{"formula": "monoclinic Ga₂AlAs₂Sb", "sg": "No. 8", "xc": "GW (G0W0@PBE)", "theoretical electronic band gap [eV]": 1.07}
{"formula": "CdMnTe2", "sg": "Pmn21", "xc": "PBE", "remark": "not the ground state", "E_form [eV atom⁻¹]": -0.25}
{"formula": "orthorhombic Ti₂NbCo₈Cu", "sg": "No. 25", "case": "under biaxial strain of +1% in the (001) plane", "xc": "r2SCAN", "theoretical electronic band gap [eV]": 0.00}
{"formula": "orthorhombic CaSrHf₂O₆", "sg": "No. 38", "xc": "SevenNet-l3i5 (machine-learned potential)", "volume per atom [Å³ per atom]": 13.6}
{"formula": "cubic TlPbI₃", "sg": "No. 221", "xc": "GW (G0W0@PBE)", "theoretical electronic band gap [eV]": 1.94, "lab value": "TlPbI3 (Cmcm): band gap = 2.3 eV (indirect)"}
{"formula": "InGa2N3", "sg": "I-4m2", "xc": "PBE+D3(BJ)", "remark": "without LO-TO splitting", "highest phonon wavenumber at q = 0 (without LO–TO splitting) [cm⁻¹]": 637}
{"formula": "rhombohedral TiBiAl₂O₆", "sg": "No. 146", "case": "[112̄0]–[11̄00] shear strain: +1.5%", "xc": "MACE-MPA-0 (machine-learned potential)", "strain energy [meV/atom]": 0.559, "shear component of the stress tensor [GPa]": 1.119}
{"formula": "trigonal Ga₃Al₃As₅Sb", "sg": "No. 156", "xc": "r2SCAN", "theoretical min. direct gap [eV]": 0.315}
{"formula": "tetragonal Ba₂CaWO₆", "sg": "No. 87", "xc": "PBE", "volume per atom [Å³ per atom]": 15.2, "lab value": "volume = 14.76 Å³/atom (diffraction)"}
{"formula": "orthorhombic CdZnSSe", "sg": "No. 25", "xc": "PBE", "transverse sound velocity v_t of the polycrystalline aggregate [km s⁻¹]": 2.108, "θ_D from elastic constants [K]": 241.5}
{"formula": "rhombohedral Hf₈C₅", "sg": "No. 166", "case": "under biaxial strain of +2% in the (0001) plane", "xc": "r2SCAN", "volume per atom [Å³ per atom]": 15.6}
{"formula": "Ta", "sg": "Im-3m", "xc": "SevenNet-l3i5 (machine-learned potential)", "volume per atom [Å³ per atom]": 18.3, "lab value": "volume = 18.01 Å³/atom (diffraction)"}